Simulation summary

gallium aluminum antimonide (Ga$_3$AlSb$_4$) [P-4m2] was studied in DFT (LDA), where its average volume per atom equals 27.9 A^3/atom.
MgS [P63mc] was studied in DFT (r2SCAN), where its average volume per atom equals 22.6 A^3/atom. In the lab, MgS (Fm-3m) shows a volume of 17.61 Å³/atom (diffraction).
BaAl2SnO6 [P4/mmm] (at 8 GPa) was studied in PET-OMAD-S (machine-learned potential), where its average volume per atom equals 10.2 A^3/atom.
tungsten molybdenum oxide (WMoO$_6$) [P4mm] was studied in DFT-PBE (remark: without LO-TO splitting), where its highest phonon wavenumber at q = 0 (without LO–TO splitting) equals 990 1/cm.
Within r²SCAN+D3(BJ), SSe$_3$SnZr [P3m1] ((0001) biaxial strain, ε$_∥$ = +2.4%, ε$_⊥$ = 0) is found to have a mean NN distance of 2.681 angstrom, a shortest Se–neighbor distance in the first coordination shell of 2.725 angstrom and a longest center-to-vertex distance in the Se coordination polyhedron of 2.725 angstrom.
tetrataenite (FeNi) (under uniaxial strain of +1.6% in the [001] direction, other dimensions fixed) was studied in SevenNet-0 (machine-learned potential), where its E$_{strain}$ equals 2.073 meV per atom and its stress along the uniaxial loading direction (positive for tension) equals 3.623 GPa.
Si$_2$N$_2$O (disilicon dinitride oxide) [Cmc2$_1$] was studied in DFT-PBE, where its unit cell dimension a equals 8.966 angstrom, its length of lattice vector b equals 5.549 angstrom, its length of lattice vector c equals 4.898 angstrom, its density equals 2.731 g/cm3, its mean NN distance equals 1.677 angstrom and its shortest O–neighbor distance in the first coordination shell equals 1.639 angstrom. As measured, it has a = 8.872, b = 5.492, c = 4.849 Å (diffraction, on the paper's own axes) and a density of 2.81 g/cm³ (orthorhombic, theoretical (full) density).
molybdenum niobium nitride (MoNbN$_2$) [R-3m] was studied in DFT-PBE, where its DOS within ~0.2 eV of E$_F$ equals 0.674 states/eV per atom and its avg. Fermi velocity v$_F$ equals 5.394 10⁵ m/s.
Ti2W5 [Fmmm] (+1% uniaxial strain along [100]) was studied in PET-OMAD-S (machine-learned potential), where its average volume per atom equals 15.7 A^3/atom.
A free-standing 2D crystal of WO$_2$ (tungsten dioxide) was studied in DFT-PBEsol, where its valence band maximum below the vacuum level equals 6.39 eV.
Within LDA (VWN), LaYO$_3$ (lanthanum yttrium oxide) [R-3c] is found to have a calculated bandgap of 4.23 eV.
Within DFT-PBE, tantalum vanadium sulfide (TaVS$_5$) [I4mm] is found to have a ΔE$_f$ of -0.42 eV per atom.
CaTiO3 [Amm2] was studied in PET-OMat-S (machine-learned potential), where its average volume per atom equals 12.0 A^3/atom. As measured, CaTiO3 (Pnma) has a volume of 11.18 Å³/atom (diffraction).
Within MACE-MPA-0 (machine-learned potential), magnesium rhenium nitride (Mg$_4$ReN$_4$) [P-43m] (biaxial ε$_∥$ = -1.5%, (001) plane) is found to have an average volume per atom of 12.4 A^3/atom.
O$_6$Si$_2$Zr [C222] (uniaxial [010] strain of -2%) was studied in DFT-PBEsol, where its longest center-to-vertex distance in the Zr coordination polyhedron equals 1.945 angstrom and its strain averaged over the two transverse directions equals 0.688 %.
Al$_7$As$_4$Sb$_3$ [R3m] was studied in MACE-MPA-0+D3(BJ) (machine-learned potential) (remark: without LO-TO splitting), where its highest phonon wavenumber at q = 0 (without LO–TO splitting) equals 360 1/cm.